Calculated properties

formula, space group, system, functional, remark, result, experimental value
RbPSe₃, "P3₁21, no. 152", -, r²SCAN+rVV10, -, calculated energy gap 1.4 eV, -
LuFe₄B, "P6/mmm, no. 191", -, DFT-r2SCAN, -, ΔEf -0.2 eV per atom, -
GeAsS, "P1̄, no. 2", -, Boltzmann equation in r²SCAN+rVV10, -, "ratio of coherence conductivity κc to total lattice thermal conductivity κL at 300 K (BTE with the r2SCAN functional) 0.51 %; max/min LTC anisotropy at 300 K (DFT-r2SCAN + BTE) 9.98; lattice thermal conductivity along the least conductive direction at 300 K (BTE, r2SCAN) 1.65 W/(m·K); average phonon broadening relative to mode frequency at 300 K from the BTE with the r2SCAN functional 0.87 %; r²SCAN+rVV10 κl,avg at T = 300 K 8.3 W/(m·K)", -
CdGaSbTe, "R3m, no. 160", temperature: 300, Boltzmann equation in the hybrid HSE06, -, "direction-averaged lattice thermal conductivity κ_lat at 300 K from the HSE06 phonon BTE 8.07 W/(m·K); lattice contribution to the thermal conductivity at 300 K, minimized over direction (Boltzmann equation, HSE06 hybrid functional) 6.92 W/(m·K); anisotropy factor κ_lat(max)/κ_lat(min) at T = 300 K from the BTE with the HSE06 hybrid functional 1.25; average phonon linewidth as a percentage of frequency at 300 K from a BTE calculation at the HSE06 level 0.98 %", -
CaCd₂Te₃, "Cc, no. 9", -, r²SCAN+rVV10, -, shear modulus of elasticity 7 GPa; elastic modulus 21 GPa, -
Gd₂Ni₂O₅, "P4/mmm, no. 123", -, r²SCAN+U, -, crystallographic density Dx 8.18 g/cm³; energy above the lowest-energy combination of other phases 276 meV/atom, -
CaCu5-type SrCu5, P6/mmm, -, optB86b-vdW, -, atomic volume 16 Å^3/atom, volume = 16.21 Å³/atom (diffraction)
BaGa₂Se₄, "Cccm, no. 66", -, r²SCAN+rVV10, -, shear modulus of elasticity 18 GPa; elastic modulus 46 GPa, -
CsSn₂Bi₂(103) surface, "I4/mmm, no. 139", -, r²SCAN+rVV10, -, specific surface energy 0.3 J/m2, -
CuNpTe₂(111̄) surface, "P2₁/c, no. 14", -, DFT-r2SCAN, -, valence band maximum below the vacuum level 4.8 eV, -
OsSbTe, "P2₁/c, no. 14", -, "strained cells' levels (r²SCAN, without spin-orbit coupling)", -, deformation potential constant E1 for electrons 3.6 eV, -
β-NaFeO2-type lithium thiogallate, -, -, DFT-r2SCAN, without LO-TO splitting, ω_max(Γ) 401 cm^-1, -
chalcopyrite-type CuPN₂, -, -, r²SCANh, -, clamped-ion dielectric permittivity ε(∞) 5.58; min ω_opt(Γ) 119 cm^-1; top of the phonon spectrum at Γ with the LO–TO correction applied 1144 cm^-1, -
β-gallium oxide, "C2/m, no. 12", -, r²SCANh, without LO-TO splitting, ω_max(Γ) 777 cm^-1, "highest zone-centre phonon = 766.7 cm⁻¹ (monoclinic beta, single crystal, 300 K, Raman scattering)"
Sr2MgGe2O7, P-421m, -, DFT-HSE06, -, calculated energy gap 5.5 eV, -
Pd₂SeS, "P4̄m2, no. 115", -, DFT-r2SCAN, -, atomic volume 20 Å^3/atom, -